First-principles data

Formula, Space group, System, Method, Remark, Result, experimental value
ordered In₀.₄Ga₀.₆P, R3m, under 6 GPa pressure, PET-OMAD-S (machine-learned potential), -, minimum optical phonon frequency ω_min at the Γ point (imaginary modes negative) 34.89 cm-1, -
MoTe₂ (molybdenum ditelluride), -, freestanding sheet, HSE06@PBE, -, calculated Eg^dir 1.712 eV, -
wurtzite magnesium selenide, P6₃mc, -, r2SCAN, -, volume per atom 26.2 Å^3/atom, -
cubic gallium(III) nitride, -, -, PBE, -, direction-averaged hole mass mh (harmonic mean) 0.349 m₀, "GaN (zincblende, wurtzite): hole mass 0.6 m_e (300 K)"
ordered Hf₀.₅Ti₀.₅I₄, P2, -, PBE+D3(BJ), -, I-site bond distance averaged over the first neighbor shell 2.805 Å, -
W₃Mo₃Co₇, R3m, under uniaxial strain of +3% in the [0001] direction, PBE, -, D(E) averaged from about 0.4 eV below to about 0.4 eV above EF 1.178 states/eV per atom; spin polarization ratio near the Fermi energy -4.54 %; highest spin magnetic moment among all atomic sites 0.854 μ_B, -
Ca₃Sc₂N₄, C2/c, -, PBE, -, direction-averaged hole mass mh (harmonic mean) 1.571 m₀, -
CdTe (cadmium telluride), -, -, PET-OMAD-S+D3(BJ) (machine-learned potential), -, volume per atom 33.0 Å^3/atom, volume 34.01 Å³/atom (diffraction)
η2-AlCu, -, under uniaxial strain of +0.8% in the [100] direction, PET-OMAD-S (machine-learned potential), -, volume per atom 13.7 Å^3/atom, unstrained AlCu (C2/m): volume 14.03 Å³/atom (diffraction)
GeSb₂Te₄ (GST124), R3m, -, TPSS, doubtful: it includes the strain energy of another functional's geometry, total energy with respect to the I4̄m2 structure -97.05 meV per atom, -
CuRh₂Se₄, Fd3̄m, biaxially strained by -0.8% in the (001) plane, MACE-MPA-0 (machine-learned potential), -, energy difference ΔE with respect to the unstrained lattice 1.054 meV per atom; avg. in-plane stress (+ = tension) -1.056 GPa, -
SnZnTe₂, P6̄m2, -, LDA, -, calculated Eg^dir 0.780 eV, -
B₂Te₅, I4/m, -, PBEsol, -, formation energy from the elements 0.23 eV/atom, -
ordered Ge₀.₅Si₀.₅O₂, Ima2, under 6 GPa pressure, HSE06@PBE, -, calculated energy band gap 6.03 eV, -
2H-WS2, P63/mmc, -, r2SCAN, doubtful: it includes the strain energy of another functional's geometry, formation energy from the elements -0.94 eV/atom, "formation enthalpy -259.4 kJ/mol (hexagonal, 298 K)"
CrTaNb₄N₆, P3m1, with the lattice vectors of TiTaNb₄N₆, PBEsol, -, D(E) averaged from about 0.4 eV below to about 0.4 eV above EF 0.298 states/eV per atom; spin polarization ratio near the Fermi energy 31.77 %; highest spin magnetic moment among all atomic sites 0.606 μ_B, -
grattarolaite (Fe₃PO₇), R3m, "-2.25% biaxial strain parallel to (0001), zero out-of-plane strain", PBEsol, not the ground state, ⟨dNN⟩ 1.722 Å; d_min(P–first shell) 1.529 Å; longest center-to-vertex distance in the P coordination polyhedron 1.566 Å, -
BaSrPb2O6, Pmma, Pmma order with 67% unlike pairs, PBEsol+D3(BJ), doubtful: it includes the strain energy of another functional's geometry, ΔE vs. Imm2 order 3.624 meV per atom, -
RhAl₃, Pm3̄m, -, PBEsol, without LO-TO splitting, highest optical phonon frequency at Γ 367 cm-1, -
MgZnO2, P-4m2, +5.4% shear strain between [110] and [001], PET-OMat-S (machine-learned potential), -, energy difference ΔE with respect to the unstrained lattice 7.915 meV per atom; shear component of the stress tensor 3.856 GPa, -
NaAs, P2₁2₁2₁, -, LDA, -, volume per atom 22.9 Å^3/atom, -
HfZr₂Ta₂N₅, R3̄m, -, PBEsol, -, calculated energy band gap 0.00 eV, -
Ag₂CuAl, P3m1, under uniaxial strain of +1.6% in the [112̄0] direction, PBEsol, -, volume per atom 15.1 Å^3/atom, -
Ag₃IBr₂, P3̄m1, -, r2SCAN, -, conduction-band effective mass 0.21 m₀, -
ordered W₀.₂₅Mo₀.₇₅N, P2/m, -, LDA (VWN), doubtful: it includes the strain energy of another functional's geometry, ΔE vs. P63mc order 6.584 meV per atom, -
CuCo₃, P6̄m2, under 20 GPa pressure, PBEsol, -, lattice parameter a 2.401 Å; c lattice constant 7.847 Å; theoretical density 10.18 g/cm^3; ⟨dNN⟩ 2.366 Å; ⟨d⟩ from the Cu site to its 12 NNs 2.426 Å, -
HfGe₂SiO₈, Cmmm, -, PBEsol, -, volume per atom 9.7 Å^3/atom, -
Zn5S4Se, I-4m2, +2.4% biaxial strain in the (001) plane, PBEsol, -, direction-averaged hole mass mh (harmonic mean) 0.343 m₀; energy difference ΔE with respect to the unstrained lattice 5.819 meV per atom; avg. in-plane stress (+ = tension) 1.990 GPa, -
Cd3SSeTe, Imm2, -, PBE, -, volume per atom 30.5 Å^3/atom, -
TiCr₃Al₂C₂, P3m1, under uniaxial strain of +1.2% in the [112̄0] direction, PBEsol, -, lattice parameter a 2.869 Å; c lattice constant 12.78 Å; theoretical density 5.100 g/cm^3; ⟨dNN⟩ 2.133 Å; d_min(Al–first shell) 2.636 Å; longest center-to-vertex distance in the Al coordination polyhedron 2.899 Å, -
Sr₂SnZrS₂O₄, I4/m, -, HSE06@PBE, -, calculated Eg^dir 4.629 eV, -
Sr₂TiRuO₆, I4/m, biaxially strained by +2.4% in the (001) plane, SevenNet-0 (machine-learned potential), -, energy difference ΔE with respect to the unstrained lattice 9.826 meV per atom; avg. in-plane stress (+ = tension) 5.178 GPa, -